First-principles data

crystal & space group & system & functional & remark & atomic volume [Å³ per atom] & measured \\
\hline
Al6PSb5 & No. 47 & - & r2SCAN & - & 21.0 & - \\
ordered InP0.8Sb0.2 & No. 119 & +0.75% uniaxial strain parallel to [001] & PET-MAD-S 1.6 (machine-learned potential) & - & 27.4 & - \\
BaGe2PdRh & No. 22 & - & r2SCAN & - & 22.0 & - \\
Sn4Pb2STe5 & P3m1 & +1.5% uniaxial strain along [11-20] & PBEsol & - & 30.7 & - \\
Ca2H2O3 & No. 164 & -0.8% uniaxial strain parallel to [11-20] & r2SCAN+rVV10 & - & 11.7 & - \\
fcc Ru & - & +1% isotropic strain within the (111) plane & LDA & - & 13.4 & unstrained Ru (P63/mmc): volume = 13.55 Å³/atom (diffraction) \\
Hg2Mg2SnTe5 & No. 160 & - & PBEsol & - & 27.5 & - \\
MnRu5Si4 & No. 123 & - & r2SCAN & not the ground state & 12.6 & - \\